According to r2SCAN+rVV10, K5Pd2As2 in Cmcm has a volume per atom of 29 Å³/atom.

According to HSE06+D3, WMoSe4 in R3m has a volume per atom of 20 Å³/atom.

At the DFT-PBE level, orthorhombic YCoNi$_2$B$_2$ in No. 65 shows a volume per atom of 11 Å³/atom.

According to DFT-r2SCAN, TiTaH3 in P4/nmm has a volume per atom of 8 Å³/atom.

According to DFT-r2SCAN, tetragonal KBF$_4$ in No. 121 has a volume per atom of 15 Å³/atom. In the lab, KBF4 (Pnma) shows a volume of 13.97 Å³/atom (diffraction).

At the r2SCAN+rVV10 level, tetragonal Na$_2$MgHgP in No. 129 shows a volume per atom of 24 Å³/atom.

At the DFT-HSE06 level, orthorhombic Zn$_3$SeS$_2$ in No. 44 shows a volume per atom of 21 Å³/atom.

At the r2SCAN+rVV10 level, rhombohedral Na$_3$LiPb in No. 160 shows a volume per atom of 26 Å³/atom.